Computed values

compound & space group & case & theory & result & measured \\
\hline
monoclinic AgCdAlTe$_{3}$(010) slab & Cm & 4.4 Å film & PBEsol & surface energy 0.3 J/m2 & - \\
hexagonal TaMo$_{3}$C$_{2}$N$_{2}$(11$\bar{2}$0) slab & P$\bar{6}$m2 & 5.8 Å film & r²SCAN+SOC & surface energy 3.0 J/m2 & - \\
tetragonal CaPd$_{4}$Ge$_{2}$ & P4$_{2}$/mnm & - & PET-OMat-S (machine-learned potential) & bulk modulus 114 GPa & - \\
tetragonal Y$_{5}$AgIn$_{4}$(110) slab & P4/mmm & 10.0 Å film & HSE06 & density of states within about 0.2 eV of the Fermi level 0.557 states/eV per atom & - \\
orthorhombic Ag$_{3}$AuS$_{2}$(010) slab & Ibam & 19.0 Å film & MS1 & electron affinity 3.5 eV & - \\
zircon-type NdCrO$_{4}$ & - & - & PBEsol & density of states within about 0.4 eV of the Fermi level 1.259 states/eV per atom; spin polarisation near the Fermi level 98.02 %; largest spin moment on one atom 2.927 μB & ordered moment = 0.66 μB (for Cr, at 2 K, by neutron diffraction, on a powder) \\
monoclinic Sr$_{2}$Au$_{2}$Ge$_{3}$ & P2$_{1}$/m & - & r2SCAN & density of states within about 0.4 eV of the Fermi level 0.311 states/eV per atom & - \\
hexagonal SrMg$_{6}$Zn$_{4}$ & P$\bar{6}$m2 & - & HSEsol & calculated band gap 0.0 eV & - \\